First-principles data

LaNiBN (space group P4/nmm), ε$_{biax}$ = +0.8% in the (110) plane by DFT (PBEsol) -> lattice constant a 3.709 Å, unit-cell edge length c 7.428 Å, mass density 7.230 g/cc, mean NN distance 1.888 Å, shortest bond length from Ni to its first coordination sphere 2.132 Å, longest Ni bond length in the first coordination shell 2.132 Å [measured: unstrained LaNiBN (P4/nmm): a = 3.73 Å]
Ru2CoNiSi8 (space group Cm), -3% uniaxial strain along [001] by DFT (r2SCAN) -> lattice constant a 12.58 Å, unit-cell parameter b 3.803 Å, unit-cell edge length c 6.764 Å, mass density 5.609 g/cc, mean NN distance 2.289 Å, shortest bond length from Ni to its first coordination sphere 2.268 Å
TiPt$_3$SSe$_7$ (space group Pm) by r2SCAN+D3(BJ) -> lattice constant a 6.246 Å, unit-cell parameter b 3.652 Å, unit-cell edge length c 11.25 Å, mass density 7.879 g/cc, mean NN distance 2.467 Å, β (conventional cell) 90.40 degrees
Ge$_3$Ga$_2$Te$_6$ (space group R3m) by rev-vdW-DF2 -> lattice constant a 4.108 Å, unit-cell edge length c 61.66 Å, mass density 6.206 g/cc, mean NN distance 2.818 Å, shortest bond length from Te to its first coordination sphere 2.797 Å, longest Te bond length in the first coordination shell 2.973 Å